crystal	symmetry	system	experiment	functional	atomic volume [Å^3/atom]
Ta-Nb-Mo-W compound Ta₂Nb₄Mo₃W₃	I4/mmm, no. 139	-	-	HSE06	16.6
Ca2AgAl7	P4mm	-	-	LDA	19.6
Hf2Mn3Ga	R-3m	-	-	r2SCAN	14.3
2H-SnS2	P-3m1	-1.6% biaxial strain in the (10-10) plane	-	BEEF-vdW	24.8
B2 CoAl	Pm3̄m, no. 221	-	-	TM	11.2
MgZn3O4	I-42m	+1% uniaxial strain along [100]	-	PBEsol	11.8
GaP (gallium phosphide)	I4mm, no. 107	-	GaP (F-43m): volume 20.24 Å³/atom (diffraction)	OFR2	17.7
ZrHf₃CN₃	Amm2, no. 38	-	-	TM	11.8
MoN2	P-6m2	-	-	PBEsol	9.3
orthorhombic Cu2GeSe3	Imm2	-1% biaxial strain in the (010) plane	unstrained Cu2GeSe3 (Cc): volume 21.48 Å³/atom (293 K, diffraction)	r2SCAN	21.3
CdHfO₃ (cadmium hafnium oxide)	R3̄, no. 148	-	-	r²SCAN+D3(BJ)	13.0
LaNiZn4	P-6m2	-	-	LDA	15.9
Ag-Al compound AgAl₇	C2/m, no. 12	-	-	EAM (force field)	16.7
MnGaSi (manganese gallium silicide)	I4/mmm, no. 139	-	-	HSE06	13.1
FeCoSi₂ (iron cobalt silicide)	P4/mmm, no. 123	-	-	mBEEF	10.2
NaSr2InI2Br4	P1	-	-	MACE-MPA-0 (machine-learned potential)	40.8
PbHgS₂ (lead mercury sulfide)	P3m1, no. 156	-	-	r2SCAN	30.3
HgTe	Pmmn	-	HgTe (F-43m): volume 33.50 Å³/atom (diffraction)	PBEsol	37.5
Cu₂NiO₂ (copper nickel oxide)	P3̄m1, no. 164	-	-	HSE06	10.1
BaGa₂As₂ (barium gallium arsenide)	R3̄m, no. 166	-	BaGa2As2 (P21/c): volume 25.62 Å³/atom (200 K, diffraction)	r2SCAN	26.0
In₂Ga₃P₂As₃	Imm2, no. 44	+1% biaxial strain in the (001) plane	-	optB88-vdW	25.5
beta-HfMo₂O₈	-	-2% biaxial strain in the (001) plane	-	PBEsol	12.5
Rb₂HfCl₄Br₂	I4/m, no. 87	-	-	r²SCAN+D3(BJ)-ATM	30.4
Cs2KCoH6	Fm-3m	-	-	HSE06	16.4
wurtzite ZnS	P6₃mc, no. 186	-4.5% uniaxial strain along [1-100]	unstrained ZnS (P63mc): volume 19.81 Å³/atom (diffraction)	r2SCAN	19.2
SrMgAg2Si2	P-3m1	-	-	r2SCAN	20.8
pyrite-type OsO₂	-	-	OsO2 (P42/mnm): volume 10.75 Å³/atom (diffraction)	PBEsol	9.6
MgCd₃SeTe₃	R3m, no. 160	-	-	PET-MAD-S 1.6 (machine-learned potential)	33.0
HfCoNiSi₃ (hafnium cobalt nickel silicide)	R3m, no. 160	-1% biaxial strain in the (0001) plane	-	TM	14.1
La-Y-Al compound LaYAl₂	Amm2, no. 38	-	-	LDA	25.8
ScVO₄ (scandium vanadium oxide)	C2/m, no. 12	-	ScVO4 (I41/amd): volume 11.79 Å³/atom (296 K, diffraction)	PBEsol	12.5
Ga₂Se₂Te	I4₁md, no. 109	+1% uniaxial strain along [001]	unstrained Ga2Se2Te (I41md): volume 28.26 Å³/atom (diffraction)	r²SCAN+SOC	29.4